DFT results

Q: What does r2SCAN+rVV10 give for rhombohedral PbBi$_{2}$HfO$_{6}$ (space group R3, no. 146)?
A: The volume per atom is 15 Å³/atom.

Q: What does PBEsol give for Rb2YScSe4 (space group P2/m) (+2.4% uniaxial strain along [001])?
A: The total (electronic + ionic) dielectric constant is 15.

Task: estimate the rMS-RPBEl result for Ti2GaC (space group R3m).
Answer: density of states N(E) averaged over approximately E$_{F}$ ± 0.2 eV 0.311 states/eV per atom and average electron speed at the Fermi level 4.563 10⁵ m/s

Q: What does DD-r2SCANH give for rhombohedral Li$_{2}$HfCl$_{6}$ (space group R-3, no. 148) (uniaxial strain ∥ [11-20]: -1%)?
A: The computed E$_{g}$^dir is 7.503 eV.

Task: estimate the PET-OMat-S (machine-learned potential) result for hexagonal ordered Hf$_{0.5}$Ti$_{0.5}$Pd$_{2}$Al (space group P-6m2, no. 187).
Answer: elastic constant C$_{44}$ 32.31 GPa, ν$_{VRH}$ 0.356, speed of sound (longitudinal, polycrystalline) 4.871 km/s, transverse elastic wave velocity in the polycrystal 2.303 km/s and θ$_{D}$ from elastic constants 302.4 K

Task: estimate the PBEsol result for rhombohedral ordered CdBeS$_{1.5}$Se$_{0.5}$ (space group R3m, no. 160).
Answer: volume per atom 20 Å³/atom

Task: estimate the GFN1-xTB (tight binding) result for Al4NP2As (space group Cm).
Answer: θ$_{D}$ from elastic constants 440.5 K

Q: What does PBEsol give for tetragonal La$_{3}$Si$_{2}$N$_{3}$O$_{4}$ (space group I-4m2, no. 119)?
A: The frequency of the lowest Γ-point optical mode (negative values denote imaginary frequencies) is 99.33 1/cm.

Task: estimate the PET-OMat-S (machine-learned potential) result for tetragonal MnFeZn$_{4}$ (space group P4/mmm, no. 123) (uniaxial strain ∥ [100]: +0.8%).
Answer: frequency of the lowest Γ-point optical mode (negative values denote imaginary frequencies) 69.58 1/cm

Task: estimate the r2SCAN result for trigonal ordered NaLaS$_{0.5}$Se$_{1.5}$ (space group P3m1, no. 156).
Answer: CBM effective mass 0.67 m₀

Q: What does r2SCAN give for Ga5AsSb4 (space group Cm)?
A: The volume per atom is 28 Å³/atom.

Task: estimate the r2SCAN+rVV10 result for orthorhombic SnS (space group Cmc2$_{1}$, no. 36).
Answer: distance from S to its farthest first-shell neighbor 2.660 Å

Q: What does PBEsol give for In3AlAs3Sb (space group R3m)?
A: The K$_{0}$ is 54 GPa.

Q: What does MS2 give for orthorhombic Sc$_{2}$Se$_{3}$ (space group Immm, no. 71)?
A: The computed E$_{g}$^dir is 1.655 eV.
Experimentally, Sc2Se3 (Fddd) has a band gap of 2.13 eV.

Q: What does PBEsol give for Rb2PbZnF6 (space group Fm-3m)?
A: The hole effective mass m$_{h}$* harmonically averaged over directions is 0.848 m₀, the Voigt–Reuss–Hill shear modulus is 19.02 GPa, the E$_{VRH}$ is 51.61 GPa, the elastic constant C$_{11}$ is 110.5 GPa and the elastic constant C$_{12}$ is 34.86 GPa.

Q: What does WC give for hexagonal Hf$_{6}$NiAl$_{2}$ (space group P-62m, no. 189)?
A: The density of states N(E) averaged over approximately E$_{F}$ ± 0.2 eV is 1.013 states/eV per atom.

Task: estimate the r2SCAN result for CsBr (space group P63/mmc) (started as P63/mmc).
Answer: volume per atom 48 Å³/atom

Task: estimate the PET-MAD-S 1.6 (machine-learned potential) result for tetragonal Cs$_{3}$AuI$_{2}$ (space group I4/mmm, no. 139).
Answer: elastic constant C$_{44}$ 2.51 GPa, ν$_{VRH}$ 0.274, speed of sound (longitudinal, polycrystalline) 1.929 km/s, transverse elastic wave velocity in the polycrystal 1.077 km/s and θ$_{D}$ from elastic constants 93.92 K

Q: What does AM05 give for trigonal LiTlZrF$_{6}$ (space group P312, no. 149) (+1.5% (0001) biaxial strain)?
A: The volume per atom is 18 Å³/atom.

Task: estimate the r2SCAN result for CdZn3O4 (space group R3m).
Answer: frequency of the lowest Γ-point optical mode (negative values denote imaginary frequencies) 40.23 1/cm, orientation-averaged phonon thermal conductivity at room temperature 12.17 W/mK, lattice thermal conductivity perpendicular to the c axis at room temperature 14.94 W/mK and isotopically pure lattice thermal conductivity κ$_{pure}$ at room temperature, averaged over x, y and z 12.94 W/mK

Task: estimate the MACE-MPA-0 (machine-learned potential) result for CuAu2Zn (space group P4/mmm).
Answer: frequency of the lowest Γ-point optical mode (negative values denote imaginary frequencies) 62.79 1/cm

Q: What does LDA give for orthorhombic HfMoGe (space group Pnma, no. 62) (uniaxial strain ∥ [010]: +1.5%)?
A: The density of states N(E) averaged over approximately E$_{F}$ ± 0.4 eV is 0.476 states/eV per atom.

Task: estimate the r2SCAN result for Ba2TaMnO6 (space group Fm-3m) (remark: not the ground state).
Answer: density of states N(E) averaged over approximately E$_{F}$ ± 0.2 eV 0.171 states/eV per atom, DOS spin polarization near E$_{F}$ 100 % and highest spin magnetic moment among all atomic sites 3.628 Bohr magnetons

Q: What does DD-RSH-CAM give for rhombohedral ZnHfO$_{3}$ (space group R-3, no. 148)?
A: The computed bandgap energy is 7.1 eV.

Q: What does SCAN give for alpha-GeTe (space group R3m, no. 160)?
A: The computed bandgap energy is 0.5 eV.
As measured, it has an optical gap of 0.8 eV (crystalline, approximate absorption edge, probably Burstein-shifted above the true gap).

Q: What does PBEsol give for cubic Mg$_{3}$PCl$_{3}$ (space group Pm-3m, no. 221)?
A: The total (electronic + ionic) dielectric constant is 14.

Q: What does HSE06 give for monoclinic PbNb$_{2}$O$_{6}$ (space group C2/m, no. 12)?
A: The computed bandgap energy is 3.7 eV.

Task: estimate the HISS result for InNbO4 (space group P2/c).
Answer: volume per atom 12 Å³/atom
As measured, it has a volume of 11.96 Å³/atom (diffraction).

Q: What does PET-MAD-S 1.6 (machine-learned potential) give for PtTe2 (space group P-3m1)?
A: The volume per atom is 27 Å³/atom.
When it is measured, the volume is 24.43 Å³/atom (diffraction).

Task: estimate the PBEsol result for tetragonal K$_{2}$TeBr$_{6}$ (space group I4/m, no. 87).
Answer: volume per atom 33 Å³/atom
In the lab, K2TeBr6 (Fm-3m) shows a volume of 34.47 Å³/atom (diffraction).

Q: What does rMS-RPBEl give for cubic NiCuTe (space group F-43m, no. 216) (-2% (001) biaxial strain)?
A: The density of states N(E) averaged over approximately E$_{F}$ ± 0.2 eV is 0.492 states/eV per atom, the average electron speed at the Fermi level is 6.084 10⁵ m/s, the E(ε) − E(0) is 4.575 meV per atom and the direction-averaged in-plane stress σ$_{ip}$ (positive for tension) is -1.698 GPa.

Q: What does HSE06 give for rhombohedral CaZrN$_{2}$ (space group R-3m, no. 166) (+1% (0001) biaxial strain)?
A: The computed E$_{g}$^dir is 2.173 eV.